Simulation summary

MoF6 (Pnma) by rev-vdW-DF2 → V/N 14.6 A^3/atom; vs expt.: volume = 14.21 Å³/atom (diffraction)